MgY2HfO6 in R3 by SevenNet-0 (machine-learned potential) -> V/N 13 A^3/atom
ordered Cs0.75K0.25H in Pm-3m by HSE06 -> V/N 31 A^3/atom
Rb2Zn2OSe2 in C2/m by r2SCAN -> V/N 24 A^3/atom
Mg2CdZn2Se5 in R3m, +0.5% biaxial strain in the (0001) plane by PET-OMat-S (machine-learned potential) -> V/N 26 A^3/atom
TaCuSe2 in P63mc by PBEsol -> V/N 18 A^3/atom
Nb2Co in I4/mcm by PBEsol -> V/N 15 A^3/atom
ZrCoGe2 in P4/nmm by r2SCAN -> V/N 16 A^3/atom
BiMoN3 in Pmc21 by r2SCAN -> V/N 14 A^3/atom
Hf4Si2CN in P-3m1 by r2SCAN+SOC -> V/N 15 A^3/atom
CaMg2P2 in P-3m1, -1.2% strain applied along the [0001] axis by PET-OMat-S (machine-learned potential) -> V/N 22 A^3/atom
V4CrFe in P4/mmm, (001)-plane biaxial strain: -1% by PBEsol -> V/N 12 A^3/atom
TaPd6Al in P4/mmm by PBEsol -> V/N 15 A^3/atom
Hg3As2Cl2 in P-1 by HSE06+D3 -> V/N 30 A^3/atom
TiCoAl in I4mm, -1% strain applied along the [001] axis by MACE-MPA-0 (machine-learned potential) -> V/N 14 A^3/atom
Au in Fm-3m, -3% biaxial strain in the (111) plane by r2SCAN -> V/N 17 A^3/atom; vs expt.: unstrained Au (Fm-3m): volume = 16.88 Å³/atom (293 K, diffraction)
CdMgSTe in Pmm2, -0.75% biaxial strain in the (100) plane by PBEsol -> V/N 28 A^3/atom
2H delafossite silver aluminium oxide by PBEsol+D3(BJ) -> V/N 11 A^3/atom; vs expt.: volume = 11.09 Å³/atom (diffraction)
CsBrF2 in R-3m, (0001)-plane biaxial strain: -1.5% by r2SCAN -> V/N 23 A^3/atom
WRuPtNi in I-4m2 by LDA -> V/N 13 A^3/atom
Ta2InC in R3m by r2SCAN -> V/N 15 A^3/atom
Ca2MgNSb in P4/mmm by MS2 -> V/N 21 A^3/atom
Ba2MgF6 in P-3m1 by r2SCAN -> V/N 14 A^3/atom
InSnBi in F-43m by LDA -> V/N 32 A^3/atom
HfMo2O8 in P-3m1 by SevenNet-l3i5+D3(BJ) (machine-learned potential) -> V/N 16 A^3/atom